DFT results

| formula | space group | case | experimental value | functional | ΔE$_{f}$ [eV/atom] |
|---|---|---|---|---|---|
| CaB$_{3}$C | #127 | - | - | DFT-r2SCAN | -0.38 |
| SnGa$_{2}$ZnAs$_{4}$ | #121 | - | - | DFT-r2SCAN | -0.35 |
| BiO$_{2}$ | #191 | - | - | DFT-r2SCAN | -0.70 |
| ZrSc$_{3}$N$_{4}$ | #221 | - | - | DFT-r2SCAN | -2.17 |
| KGa4AlSnP6 | P3m1 | - | - | DFT-HSE06 | -0.50 |
| SrW2O7 | P21/c | - | - | DFT-r2SCAN | -2.60 |
| Al$_{4}$CuTaTiMg | #25 | - | - | DFT-r2SCAN | -0.26 |
| V$_{4}$CdO$_{9}$ | #85 | - | - | r2SCAN+U | -2.31 |
| Zr$_{2}$SrBaS$_{6}$ | #26 | - | - | r2SCANh | -2.15 |
| Zn$_{12}$Cu$_{3}$Y$_{2}$Si$_{2}$ | #166 | - | - | DFT-r2SCAN | -0.26 |
| ScYLi$_{2}$Se$_{2}$S$_{2}$ | #166 | - | - | DFT-r2SCAN | -1.98 |
| Pb$_{2}$Ca$_{3}$Sr$_{3}$O$_{8}$ | #160 | - | - | DFT-r2SCAN | -2.57 |
| V$_{2}$TiSr$_{3}$O$_{9}$ | #164 | - | - | DFT-r2SCAN | -3.18 |
| Rb$_{3}$KLi$_{2}$Y$_{2}$O$_{2}$F$_{10}$ | #15 | - | - | r2SCAN+rVV10 | -3.33 |
| CaLiPO$_{4}$ | #159 | - | - | PBE0 | -2.83 |
| BiC2H2TeCl | P3 | - | - | rev-vdW-DF2 | -0.33 |
| chalcopyrite ZnGeSb$_{2}$ | - | - | - | HSE06+D3 | 0.01 |
| CaRe4Si2 | P42/mnm | - | - | DFT-r2SCAN | -0.35 |
| orthorhombic perovskite RhPrO$_{3}$ | - | - | formation enthalpy = -1176 kJ/mol (extrapolated from measurements at 875 to 1,325 K, at 298 K, from a solid-state electrochemical cell) | r2SCAN+rVV10 | -2.38 |
| NbHfONS$_{2}$ | #4 | - | - | r2SCAN+rVV10 | -1.96 |
| SnAl$_{2}$ZnP$_{4}$ | #82 | - | - | DFT-r2SCAN | -0.51 |
| GaZnDy | #194 | - | - | DFT-r2SCAN | -0.64 |
| Ca5Sm2Rh | R-3m | no spin | - | DFT-r2SCAN | -0.20 |
| phenacite-type LiZnVO4 | - | - | - | r2SCAN+U | -2.26 |